DFT results

ScB3N4 [Amm2] (Imm2 order) was studied in HSE06, where its median optical transition energy E_med equals 8.660 eV.

TiZnCu2Te4 [#39] was studied in PBEsol, where its net magnetic moment μ equals 0.02 μ_B/atom.

Within r2SCAN+SOC, Pt2Si [I4/mmm] is found to have an average DOS within approximately ±0.2 eV of the Fermi level of 0.253 states/eV per atom.

BiSn3Cu4Ba2 [#115] (biaxially strained by -2% in the (100) plane) was studied in HSE06 (remark: doubtful), where its average DOS within approximately ±0.2 eV of the Fermi level equals 0.446 states/eV per atom.

Al4NPAs2 [#115] was studied in SCAN, where its calculated Eg equals 1.04 eV.

hexagonal dichromium nitride (at 12 GPa) was studied in LAK, where its average DOS within approximately ±0.2 eV of the Fermi level equals 0.973 states/eV per atom.

Within r2SCAN, SnCoMg [#129] (remark: doubtful) is found to have a cell volume per atom of 18.4 Å^3/atom.

Within r2SCAN+rVV10, Sc2Sr3O6 [#139] (+2.25% shear deformation between [100] and [001]) is found to have a hole conductivity effective mass (directional harmonic mean) of 1.293 mₑ.

Y4CGa2 [I4/mmm] was studied in SCAN+rVV10 (remark: doubtful: it includes the strain energy of another functional's geometry), where its enthalpy of formation equals -0.58 eV/atom.

Within SevenNet-0+D3(BJ) (machine-learned potential), C2H12F6N6Ti [#12] (biaxially strained by -1.2% in the (001) plane) is found to have a cell volume per atom of 9.8 Å^3/atom.

Within HSE06, BaCaTiSe4 [P21/m] is found to have a calculated minimum direct energy gap of 2.610 eV.

Pd2Pt2Ba2P3 [#119] was studied in OFR2, where its cell volume per atom equals 19.9 Å^3/atom.

ordered Cd0.25Hg0.5Zn0.25Te [#115] was studied in PBEsol, where its enthalpy of formation equals -0.26 eV/atom.

Au2CuSb4 [R-3m] was studied in BEEF-vdW, where its average DOS within approximately ±0.2 eV of the Fermi level equals 0.489 states/eV per atom.

simple cubic phosphorus was studied in rVV10, where its cell volume per atom equals 15.2 Å^3/atom. Measurements on P (Cmce) find a volume of 19.03 Å³/atom (293 K, diffraction).

Within r2SCAN, Ge2Sn3ZnO6 [#99] (at 1 GPa) is found to have an electron band mass of 0.37 mₑ.

Within PBEsol+D3(BJ), C6H4S4 [#14] is found to have a hole conductivity effective mass (directional harmonic mean) of 2.078 mₑ.

chalcopyrite CuAlSe2 [I-42d] (+3% biaxial strain in the (100) plane, other dimensions held) was studied in DD-r2SCANH, where its calculated minimum direct energy gap equals 2.045 eV. Measurements on unstrained CuAlSe2 (chalcopyrite, I-42d) find a band gap of 2.65 eV (110 K, direct).

Cu3Ru2 [#166] was studied in r2SCAN, where its cell volume per atom equals 12.6 Å^3/atom.

Cu3Ga2Sn [Amm2] was studied in r2SCAN, where its enthalpy of formation equals 0.11 eV/atom.

Within LDA, VMo2Si2C5 [P3m1] is found to have an average DOS within approximately ±0.2 eV of the Fermi level of 0.532 states/eV per atom.

In2Al5P5Sb2 [R3m] (+3% uniaxial strain along [11-20], other dimensions held) was studied in PET-OMat-S (machine-learned potential), where its strain energy Es equals 7.206 meV/atom and its σ_uniaxial (tensile > 0) equals 3.044 GPa.

Within r2SCAN, ZnCu2Mn [#123] (biaxially strained by -0.5% in the (001) plane) is found to have a net magnetic moment μ of 0.00 μ_B/atom.

Within PET-OMat-S+D3(BJ) (machine-learned potential), ordered Cd0.625Hg0.375S [#156] is found to have a bulk modulus B of 58 GPa.

Within optB88-vdW, NbNa3Se2Te2 [#42] is found to have a calculated Eg of 0.73 eV.

GaZnCuSe3 [#8] (ordered Cm structure with 57% unlike-atom pairs) was studied in HSE06, where its calculated Eg equals 0.45 eV.

Within GW (G0W0@r2SCAN), ordered Sc0.4In0.4Al0.2N [#160] is found to have a calculated Eg of 2.05 eV.

ordered MnAl0.5In0.5 [#123] was studied in r2SCAN, where its net magnetic moment μ equals 1.71 μ_B/atom.

Ge7C [Pmm2] (+2% biaxial strain in the (010) plane) was studied in r2SCAN, where its largest Ge–ligand distance in the first coordination shell equals 2.523 Å and its strain perpendicular to the (010) plane equals -0.729 %.

CoSnF6 [I4/m] (spins alternating (110) planes) was studied in PBEsol (remark: doubtful: the cells may differ in a second way, such as a distortion that only some of them made, so their differences needn't come from the stated change), where its energy relative to the ferromagnetically initialized state equals -119.7 meV per Co atom.

Within r2SCAN, Al4Ni2CoTa [#123] (remark: doubtful: it includes the strain energy of another functional's geometry) is found to have an enthalpy of formation of -0.43 eV/atom.

Within HSE06, T′-lanthanum cuprate [#139] is found to have an enthalpy of formation of -2.67 eV/atom.